## ZnAg3 (space group P6_3/mmc), Zn_{Ag}^{0} defect, 24-atom supercell
r2SCAN meta-GGA results
remark: doubtful
electronic density of states near the Fermi level (within about 0.4 eV): 0.251 states/eV per atom

## TaPtS2Se2 (space group P-3m1), V_{S}^{0} defect, 24-atom supercell
DFT (PBE) results
electronic density of states near the Fermi level (within about 0.4 eV): 0.403 states/eV per atom

## BiSbSeTe2 (space group R3m)
PBE+D3(BJ) results
softest optical mode frequency at q = 0 (negative if unstable): 47.72 cm^-1

## germanium disulfide(10-11) slab (space group P3_221), 8.0 Å slab
DFT (PBE) results
E_vac − E_VBM: 6.03 eV

## ordered Mg0.5Zn0.5O (space group P4/mmm)
DFT (PBE) results
highest Γ-point phonon frequency of the simulation cell: 478.0 cm^-1
formation energy referenced to the Fm-3m phases of MgO and ZnO: -6.451 meV per atom

## silicon dicarbide (space group P-3m1)
WC results
remark: doubtful: the gap is so narrow that the bands may be crossed or inverted
calculated bandgap: 0.13 eV

## Al2NP (space group P3m1)
MACE-MPA-0 (machine-learned potential) results
GH: 54.36 GPa
VRH-averaged elastic modulus E: 141.4 GPa
C11: 175.2 GPa
C12: 84.11 GPa
C13: 74.50 GPa
C33: 255.9 GPa

## InGa3TeSe3 (space group P3m1), Br_{Se} defect (site 3 of 3), on 1 of 12 sublattice sites
PBE+D3(BJ) results
cell length a: 3.950 Å
length of lattice vector c: 16.15 Å
mean distance between the dopant and its 3 nearest neighbours: 2.740 Å
atomic volume change ΔΩ/Ω0: 1.177 %

## NbMoC2 (space group P-3m1), neutral Nb-on-Mo antisite, 36-atom cell, from the pure elements
PET-OMat-S (machine-learned potential) results
energy of formation: -0.33 eV

## Si2CGe (space group R3m)
DFT (PBE) results
cell length a: 3.414 Å

## Co3Cu2(001) slab (space group Immm), 6.3 Å slab
DFT (PBE) results
specific surface energy: 1.68 J m⁻²

## bismuth arsenide(100) slab (space group C2/m), 10.8 Å slab
DFT (PBE) results
work function Φ: 4.24 eV

## Hf2TiVO8 (space group Pm), F_{O} defect (site 3 of 8), on 1 of 16 sublattice sites
r2SCAN meta-GGA results
net spin magnetic moment per cell: 3 μB
largest local magnetic moment (spin contribution): 1.195 μB

## B3 aluminum arsenide(110) slab, 14.1 Å slab
DFT (PBEsol) results
mean nearest-neighbour (NN) spacing: 2.447 Å
slab thickness d between the centres of the outermost atoms: 12.52 Å
shortest nearest-neighbor distance: 2.427 Å

## monoclinic cobalt monogermanide
DFT (PBEsol) results
cell length a: 11.53 Å
cell length b: 3.722 Å
length of lattice vector c: 4.874 Å
density: 8.475 g cm⁻³
mean nearest-neighbour (NN) spacing: 2.371 Å
β (conventional cell): 99.60 degrees
experiment: a = 11.65, b = 3.807, c = 4.945 Å (on the paper's own axes), density 8.24 g/cm³ (Ni3Sn4 type, pycnometric)

## ordered W0.5Mo0.5O3 (space group P4/nmm)
r2SCAN meta-GGA results
calculated widest gap in the density of states around EF: 0.466 eV
calculated gap between the highest occupied and lowest unoccupied levels: 0.466 eV

## Au4Ag (space group C2/m), (001) surface, 18.4 Å film
DFT (PBEsol) results
mean nearest-neighbour (NN) spacing: 2.838 Å
slab thickness d between the centres of the outermost atoms: 16.98 Å
shortest nearest-neighbor distance: 2.788 Å

## NbWS2Se2 (space group P3m1), V_{S}^{0} defect (next to 3 W), 24-atom supercell, elemental reference states
SevenNet-0 (machine-learned potential) results
remark: doubtful: it includes the strain energy of another functional's geometry
energy of formation: 2.86 eV

## HfZr3NbN5 (space group Cm), V_{Zr}^{0} defect (site 3 of 3), 30-atom supercell, elemental reference states
DFT (PBE) results
remark: doubtful: it includes the strain energy of another functional's geometry
energy of formation: 2.41 eV

## cadmium oxide, (110) thin film, ca. 9 Å thick, outermost cadmium exchanged for magnesium
r2SCAN meta-GGA results
calculated bandgap: 1.33 eV

## indium(0001) slab (space group P6_3/mmc), 5.5 Å slab
r²SCAN+rVV10 results
specific surface energy: 0.51 J m⁻²
experiment: In (I4/mmm): mean surface energy 0.63 J/m² (generally measured just below melting point)

## ordered NiSe0.5S0.5(11-20) slab (space group P-6m2), 7.1 Å slab
DFT (PBEsol) results
work function Φ: 4.91 eV

## B27 iron monoboride(001) slab, 9.9 Å slab
DFT (PBEsol) results
electronic density of states near the Fermi level (within about 0.2 eV): 0.682 states/eV per atom
DOS spin polarization near EF: -52.37 %
largest local magnetic moment (spin contribution): 2.012 μB

## Ba3SnO5 (space group I4/mcm)
DFT (PBEsol) results
mean atomic volume: 17.9 Å^3/atom

## Sn3Si2CGe4(100) slab (space group Imm2), 4.0 Å slab
DFT (PBEsol) results
electron affinity: 4.23 eV

## 2H-tungsten ditelluride, two-dimensional (2D) nanosheet, 3 ML
HSE06@PBE results
calculated bandgap: 1.36 eV
experiment: WTe2 (Pmn21): band gap 0.07 eV (nanostructure, 1 layer, micro-focus laser ARPES at 30-40 K)

## ruthenium (space group Fm-3m), H_{i}^{0} defect, 27-atom supercell, elemental reference states
r2SCAN meta-GGA results
energy of formation: 0.16 eV

## Ni2ZnGa(110) slab (space group P4/mmm), 8.1 Å slab
r2SCAN meta-GGA results
work function Φ: 4.81 eV

## rock salt hafnium nitride (space group Fm-3m), C_{i}^{0} defect, 32-atom supercell
DFT (PBE) results
electronic density of states near the Fermi level (within about 0.4 eV): 0.275 states/eV per atom

## SnSiO4 (space group I41/amd), (110) surface, 7.0 Å film
PBE+D3(BJ) results
E_vac − E_VBM: 7.85 eV

## SnSi3CGe3 (space group Cm)
DFT (PBE) results
shortest nearest-neighbor distance: 1.919 Å

## ZnSiN2 (space group R-3m), neutral Si vacancy, 28-atom cell, from the pure elements
AM05 results
remark: doubtful: it includes the strain energy of another functional's geometry
energy of formation: 7.90 eV